First-principles data

Gd8Lu4Al17Si3O45N3 in P1 (site: Gd1) was studied in an estimate of Ce³⁺'s light (PBEsol ΔSCF and a learned potential's force constants, scaled to measurement), where its predicted energy of the 5d–4f luminescence of Ce³⁺ equals 1.80 eV. Within r²SCAN+U, a neutral Ni vacancy in Ni19FeO20 in C2/m (Ni-rich) is found to have an energy of formation of 0.74 eV. Within DFT-r2SCAN, the (07-72) surface of Ti6Ru7Al in R-3 is found to have a work function Φ of 3.86 eV. Within DFT-r2SCAN, ordered WGe1.5Si0.5 in P4mm is found to have a volume of 14.6 A^3/atom. Sr2ZnUO6 in P21/c was studied in DFT-HSE06, where its computed electronic band gap equals 3.66 eV. Within r²SCAN (on a learned potential's structures, which DFT didn't relax again where its forces were small, with any size correction from that potential's own relaxations), majindeite (Mg2Mo3O8) (ion: Cu, by: interstitial, directions: 1) (remark: here with no correction for the supercell's size) is found to have a copper interstitial migration energy along the most favorable pathway of 0.64 eV. the Mg3Se2S(21-1) surface in C2 was studied in r²SCAN+rVV10, where its surface energy γ equals 0.67 J/m². Within r²SCAN+D4, HSQ (H2Si2O3) in R-3 is found to have a rigidity modulus of 7 GPa and an E of 18 GPa. Ni3Ru2Al6 in I4/mmm was studied in DFT-r2SCAN, where its volume equals 12.7 A^3/atom. Within DFT-HSE06, tantalum ditelluride (TaTe2) in I4/mmm is found to have a computed electronic band gap of 0.00 eV. Experimentally, TaTe2 (C2/m) has a band gap of 0 eV (metallic, no gap). the Sr3GeO(100) surface in Pnma was studied in r²SCAN+rVV10, where its ionisation energy equals 1.95 eV. Within r²SCAN+U with 4 eV on V, a (100)-oriented surface of gallium vanadate (GaVO4) in I-4 (on: cation, u: V 4) (remark: with the H2O split) is found to have an energy change upon H2O adsorption on a metal or metalloid ion of -1.32 eV and an adsorption energy difference (H2O minus NH3) at a metal or metalloid cation site of 0.52 eV. LiPbGaF6 in P-31c was studied in DFT-r2SCAN, where its crystal density equals 5.43 g cm⁻³, its energy relative to competing phases equals -1 meV atom⁻¹ and its E_coh per atom equals 4.27 eV per atom. Within DFT-r2SCAN, Be3Ge2SiAs6 in Fdd2 is found to have a volume of 19.5 A^3/atom. Within DFT-r2SCAN, Ba4Nd2Cu5TaO14 in Pmm2 (remark: 4f moments left out) is found to have a net magnetic moment μ of 0.00 Bohr magnetons per atom. Within the study of a defect (r²SCAN+rVV10, against HSE06's band edges), a hydrogen interstitial in alpha-stannous oxide is found to have a formation energy of the defect with the Fermi level at mid-gap, under growth conditions that favour it of 1.88 eV. Within DFT-r2SCAN, Zr5N6 in R-3m is found to have a net magnetic moment μ of 0.00 Bohr magnetons per atom. Within r²SCANh, K16PdTi15S40 in P1 is found to have a computed electronic band gap of 1.93 eV. LaNi2As2 in P4/nmm was studied in DFT-r2SCAN, where its bulk modulus B0 equals 124 GPa. ZnTiN2 in Pm was studied in DFT-HSE06, where its computed electronic band gap equals 2.60 eV. Within DFT-r2SCAN, Zr15MoO6N18 in R3 is found to have a volume of 13.0 A^3/atom. Within DFT-r2SCAN, Sc3Nb2Si3 in P63/mcm is found to have a computed electronic band gap of 0.00 eV. Within DFT-r2SCAN, Tl2Zn3Mo6O16 in R-3m is found to have a bulk modulus B0 of 55 GPa. Within r²SCAN+rVV10, ZnCoS2 in I-42d is found to have a formation energy per atom of -0.72 eV per atom.